When anti-Ruddlesden–Popper Ca4As2O in No. 139 is calculated with LDA, the mean atomic volume is 21 Å3/atom. When Ca2AgSi in Fm-3m is calculated with GGA-PBEsol, the elastic stiffness c44 is 40.68 GPa, the free-carrier plasma energy averaged over all directions is 4.220 eV, the bulk resistivity × MFP, directional mean is 16.01 10⁻¹⁶ Ω m² and the Poisson's ratio νH in the Hill approximation is 0.310. When Tl2In3Cl2Br3 in No. 8 is calculated with GGA-PBEsol, the ΔHf is -0.8 eV per atom. We ran GGA-PBEsol on Al3BN2As2 in No. 8 and found that its N(E) within ~0.2 eV of EF is 0.059 states/eV per atom, its Hill-averaged shear modulus GH is 62.96 GPa, its Hill Young's modulus EH is 161.3 GPa, its Poisson's ratio νH in the Hill approximation is 0.281, its longitudinal wave velocity of the polycrystalline aggregate is 7.164 km/s and its vt (polycrystal) is 3.955 km/s. When the rubidium rhodium selenide RbRhSe2 in No. 166 is calculated with GGA-PBEsol, the mean atomic volume is 23 Å3/atom. When the strontium calcium sulfide SrCa3S4 in No. 123 is calculated with vdW-DF (remark: doubtful), the effective mass of electrons is 0.45 m_e. When the copper indium antimonide Cu2InSb2 in No. 164 is calculated with OFR2, the mean atomic volume is 22 Å3/atom. We ran BEEF-vdW on NiPtAl2 intermetallic in No. 123 and found that its theoretical Eg is 0.0 eV. We ran WC on TiMo2Pt2Al3 intermetallic in No. 99 (remark: doubtful: it includes the strain energy of another functional's geometry) and found that its ΔHf is -0.5 eV per atom. We ran GGA-PBEsol on the yttrium scandium indium nitride YSc2InN4 in No. 123 (remark: without LO-TO splitting) and found that its highest phonon wavenumber at q = 0 (without LO–TO splitting) is 520 cm⁻¹. When tungstenite (WS2) in No. 194 ((0001)-plane biaxial strain: -1%) is calculated with vdW-DF3-opt1, the mean atomic volume is 18 Å3/atom. Measurements on unstrained WS2 (P63/mmc) find a volume of 17.68 Å³/atom (diffraction). When Sr2SiO4 in No. 70 is calculated with MACE-MPA-0 (machine-learned potential), the lowest q = 0 optical phonon frequency ν_opt (minus sign if imaginary) is 71.43 cm⁻¹.